{"compound": "Zr2As", "space_group": "I4/mmm", "system": "+1% uniaxial strain along [001]", "method": "HSE06", "lowest optical phonon frequency at Γ (imaginary shown as negative) [1/cm]": 96.21}
{"compound": "rhombohedral Si₃Ge₁₁", "space_group": "R3m", "method": "PBEsol", "harmonic mean of the directional hole effective masses [mₑ]": 0.069, "G_Hill [GPa]": 52.57, "isotropic Young's modulus in the Voigt–Reuss–Hill (VRH) scheme [GPa]": 127.3, "C11 [GPa]": 150.9, "C12 [GPa]": 39.04}
{"compound": "tetragonal beryllium silver tin telluride BeAg₂SnTe₄", "space_group": "I-42m", "method": "PBEsol", "volume per atom [Å^3/atom]": 29.4}
{"compound": "Mg4SiGeO8", "space_group": "I-4", "method": "r²SCAN", "remark": "doubtful", "harmonic mean of the directional hole effective masses [mₑ]": 4.432}
{"compound": "L12 TaRh₃", "system": "+2.4% axial strain in the [001] direction", "method": "WC", "DOS within ~0.2 eV of EF [states/eV per atom]": 0.552, "average electron speed at the Fermi level [10⁵ m/s]": 5.142}
{"compound": "tetragonal ordered TiPtNiIn₀.₅Al₀.₅", "space_group": "P-4m2", "system": "+1% axial strain in the [001] direction", "method": "SevenNet-0 (machine-learned potential)", "energy relative to the unstrained structure [meV per atom]": 0.183, "uniaxial normal stress (compression negative) [GPa]": 0.390}
{"compound": "cubic Mg-Ti-Ru-Ir compound MgTiRuIr", "space_group": "F-43m", "system": "(111)-plane biaxial strain: -2%", "method": "LDA", "DOS within ~0.2 eV of EF [states/eV per atom]": 0.693, "average electron speed at the Fermi level [10⁵ m/s]": 4.434}
{"compound": "trigonal Sc₃SbBi₂", "space_group": "P-3m1", "method": "HSE06", "DOS within ~0.2 eV of EF [states/eV per atom]": 0.118, "G_Hill [GPa]": 37.42, "isotropic Young's modulus in the Voigt–Reuss–Hill (VRH) scheme [GPa]": 94.62, "C11 [GPa]": 114.5, "C12 [GPa]": 37.92, "C13 [GPa]": 48.82}
{"compound": "In4NAs3", "space_group": "Amm2", "system": "-1.5% biaxial strain in the (001) plane", "method": "v2-sregTM", "computed band-gap energy [eV]": 0.00}
{"compound": "In3BN3P", "space_group": "P3m1", "system": "+1% biaxial strain in the (11-20) plane", "method": "r²SCAN", "remark": "doubtful: the smearing may have much effect on the result; without LO-TO splitting", "highest Γ-point phonon frequency [1/cm]": 896}
{"compound": "trigonal Hf₃S₂Se₃Te", "space_group": "P3m1", "system": "(0001)-plane biaxial strain: -2.4%", "method": "rVV10", "DOS within ~0.2 eV of EF [states/eV per atom]": 0.195, "energy relative to the unstrained structure [meV per atom]": 10.55, "mean biaxial stress (tension positive) [GPa]": -2.940}
{"compound": "monoclinic Sb₂Se₃", "space_group": "P2₁/m", "method": "PET-OMAD-S (machine-learned potential)", "lowest optical phonon frequency at Γ (imaginary shown as negative) [1/cm]": 43.20}
{"compound": "monoclinic ordered Cd₀.₂₅Hg₀.₂₅Zn₀.₅Te", "space_group": "Cm", "system": "+2% axial strain in the [100] direction", "method": "DD-RSH-CAM", "computed band-gap energy [eV]": 1.37}
{"compound": "cubic hafnium ruthenium germanide HfRu₂Ge", "space_group": "Fm-3m", "method": "r²SCAN", "remark": "doubtful: the gap is so narrow that the bands may be crossed or inverted", "computed band-gap energy [eV]": 0.03}
{"compound": "orthorhombic ordered CsNa₀.₅Li₀.₅Te₀.₅Se₀.₅", "space_group": "I2₁2₁2₁", "method": "optB88-vdW", "remark": "doubtful: it includes the strain energy of another functional's geometry", "E_f [eV atom⁻¹]": -1.18}
{"compound": "Cu2CdGeSSe3", "space_group": "Cm", "system": "at 4 GPa", "method": "HSE06", "computed minimum direct energy gap [eV]": 1.239}
{"compound": "tetragonal scheelite BiVO₄", "space_group": "I4₁/a", "system": "(110)-plane biaxial strain: +3%", "method": "PBEsol", "remark": "without LO-TO splitting", "highest Γ-point phonon frequency [1/cm]": 800, "observed": "unstrained BiVO4 (C2/c): highest zone-centre phonon 831 cm⁻¹ (295 K, Raman scattering)"}
{"compound": "Ni3In", "space_group": "Pm-3m", "system": "+1.2% uniaxial strain along [001]", "method": "PBEsol", "remark": "without LO-TO splitting", "highest Γ-point phonon frequency [1/cm]": 257}
{"compound": "tetragonal lithium thallium aluminum selenide Li₂TlAlSe₄", "space_group": "I-4", "system": "(001)-plane biaxial strain: -3%", "method": "HSE06", "computed minimum direct energy gap [eV]": 2.299}
{"compound": "tetragonal AsOCl", "space_group": "P4/nmm", "method": "r²SCAN+D3(BJ)", "conduction-band effective mass [mₑ]": 0.33}
{"compound": "orthorhombic Al₂Ga₂P₂BiSb", "space_group": "Pmm2", "method": "LDA", "compression modulus [GPa]": 66}
{"compound": "rhombohedral strontium copper silver arsenide Sr₃Cu₂AgAs₃", "space_group": "R32", "method": "PBEsol", "DOS within ~0.4 eV of EF [states/eV per atom]": 0.235, "G_Hill [GPa]": 37.73, "isotropic Young's modulus in the Voigt–Reuss–Hill (VRH) scheme [GPa]": 94.15, "max. Γ phonon freq. (computed cell) [1/cm]": 227.5, "energy of mixing ΔE_mix (reference states: SrCuAs and SrAgAs, both in space group P-6m2) [meV per atom]": 0.646, "νH": 0.248}
{"compound": "monoclinic gold indium selenide AuInSe₂", "space_group": "C2", "method": "HSE06", "computed minimum direct energy gap [eV]": 1.680}
{"compound": "Ti2NbMoN2", "space_group": "Imm2", "method": "PBEsol", "computed band-gap energy [eV]": 0.00}
{"compound": "tetragonal gold bromide AuBr", "space_group": "I4₁/amd", "system": "in the unit cell of AuCl", "method": "GLLB-SC", "conduction-band effective mass [mₑ]": 0.18}
{"compound": "tetragonal Ni-Au-Cd compound Ni₂AuCd", "space_group": "P4/mmm", "system": "-1% axial strain in the [100] direction", "method": "r²SCAN", "unit-cell parameter c [Å]": 3.480, "crystal density [g/cm³]": 12.48, "mean nearest-neighbour distance [Å]": 2.660, "smallest first-neighbour distance of nickel [Å]": 2.660, "longest center-to-vertex distance in the Ni coordination polyhedron [Å]": 2.857, "avg. transverse strain εT [%]": 0.455}
{"compound": "monoclinic potassium mercury oxide K₆Hg₃O", "space_group": "C2/m", "method": "LDA", "DOS within ~0.2 eV of EF [states/eV per atom]": 0.530}
{"compound": "HgHfPd", "space_group": "P4/nmm", "system": "on the lattice of MgHfPd", "method": "r²SCAN", "DOS within ~0.2 eV of EF [states/eV per atom]": 0.461}
{"compound": "trigonal BaTiP₂S₈", "space_group": "P-3", "system": "(0001)-plane biaxial strain: +1.5%", "method": "r²SCAN", "computed minimum direct energy gap [eV]": 1.127}
{"compound": "trigonal ruthenium aluminum silicide Ru₂AlSi₂", "space_group": "P-3m1", "method": "r²SCAN+rVV10", "E_f [eV atom⁻¹]": -0.42}
{"compound": "rhombohedral GaBP₂", "space_group": "R3m", "system": "-1.5% axial strain in the [1-100] direction", "method": "rev-vdW-DF2", "volume per atom [Å^3/atom]": 15.8}
{"compound": "rhombohedral ordered Ga₀.₂₅Al₀.₇₅As₀.₂₅Sb₀.₇₅", "space_group": "R3m", "system": "+3% [1-100] uniaxial strain, lateral dimensions fixed", "method": "PET-OMat-S+D3(BJ) (machine-learned potential)", "lowest optical phonon frequency at Γ (imaginary shown as negative) [1/cm]": 37.66}